Computed values

La2MoO6 (I41/acd), W substituting for Mo, 1 in 4 by r²SCANh → theoretical widest gap near the Fermi level 3.897 eV, theoretical gap between filled and empty levels 3.897 eV [experiment: La2MoO6 (I41/acd): optical gap 3.65 eV (at an unstated temperature, by reflection spectroscopy, on a powder)]
tetragonal CrPd4 (0 0 1) (#87), 7.7-Å-thick slab by r²SCAN+rVV10 (remark: not the ground state; doubtful: it includes the strain energy of another functional's geometry) → surface energy 2.03 J/m²
trigonal Hf2TaSnS8 (#156), neutral vacancy on the sulfur sublattice (site 7 of 8), 48 atoms per supercell by r²SCAN+D3(BJ) → density of states within about 0.4 eV of the Fermi level 0.276 states/eV per atom
Zn5Te3Se2 (C2) by DD-RSH-CAM → theoretical band gap 2.55 eV
monoclinic KFeAgF6 (1 0 0) (#5), 11.8-Å-thick slab by HSE12 → electron affinity 6.25 eV
monoclinic Ti4MoBi (1 0 0) (#12), 14.3-Å-thick slab by HSEsol → theoretical band gap 0.00 eV
Ga2MnWO8 (Cmmm) by DFT (r2SCAN) → volume 10.2 Å³ per atom
hexagonal perovskite cesium trichlorovanadate(II), (11-20)-oriented surface, 10.8-Å-thick slab by DFT (r2SCAN) (remark: not the ground state) → largest spin moment on one atom 2.617 μB
SrLa2 (P-3m1), (10-11) surface, 18.6 Å film by DFT-PBEsol → density of states within about 0.2 eV of the Fermi level 1.588 states/eV per atom
Rb2AuCuTe2, (100) thin film, thickness: approx. 8 Å, indexing: ordered cell by HSE06+BSE → binding energy of the lowest direct exciton 0.944 eV, energy of the lowest bright exciton 1.238 eV
TaCu5, (101) thin film, thickness ≈ 10 Å, indexed as {301} in the underlying tetragonal cell by hybrid DFT (HSE06) → density of states within about 0.2 eV of the Fermi level 0.391 states/eV per atom
breyite (monocalcium silicate), selenium-on-oxygen substitution (site 1 of 9), substituted fraction x = 1/36 by DD-RSH-CAM → theoretical widest gap near the Fermi level 7.047 eV, theoretical gap between filled and empty levels 7.047 eV